Calculated properties

monoclinic intermetallic Fe3Pt2Ni in #12 by HSE06 -> volume per atom 13.7 Å³ per atom
tetragonal Pb3Ge2Sn in #119 by r2SCAN -> formation energy 0.18 eV/atom
wolframite-type indium tantalate, uniaxial strain ε = -1% along [100] by PBEsol -> lowest zone-center optical phonon frequency (negative if imaginary) 106.0 cm⁻¹, mean clamped-ion dielectric constant 4.933, n_∞ (orientational average) 2.221
orthorhombic titanium monosilicide in #65 by r2SCAN (remark: without LO-TO splitting) -> highest optical phonon frequency at Γ 366 cm⁻¹
cubic Rb2LiBiF6 (rubidium lithium bismuth fluoride) in #225 by HSE06 -> computed energy gap 6.41 eV
orthorhombic BaPbSn2O6 (barium lead tin oxide) in #25, (010) plane strained biaxially by -4.5% by r2SCAN -> computed energy gap 2.52 eV
ZrO2 in Pca21 by rigid-ion Morse (force field) -> volume per atom 11.4 Å³ per atom [expt.: volume 11.28 Å³/atom (diffraction)]
rhombohedral intermetallic Ti3TaCo4 in #166 by r2SCAN (remark: doubtful: the cells may be in different spin or electronic states, so their differences needn't come from the stated change) -> formation energy -0.21 eV/atom
trigonal Hf3NbC2Si2 in #156, uniaxial strain ε = +3% along [1-100] by r2SCAN -> mean lateral strain ε_lat -0.889 %
ZrSc2Pt3Cd3 in Amm2 by PET-OMAD-S (machine-learned potential) -> Hill shear modulus 30.57 GPa, Young's modulus (Voigt–Reuss–Hill average) 84.46 GPa, ν (Hill average) 0.382, aggregate compressional wave velocity V_P 3.832 km/s, polycrystalline transverse sound velocity 1.676 km/s, elastic-constant Debye temperature T_D 212.2 K
orthorhombic intermetallic Nb5Bi in #65 by PBEsol -> average DOS within approximately ±0.2 eV of the Fermi level 0.854 states/eV per atom
monoclinic InAlAsSb in #11, using the InAlPSb cell parameters by PBEsol -> average nearest-neighbor distance 2.637 angstrom, mean As-site bond distance (CN = 5) 2.570 angstrom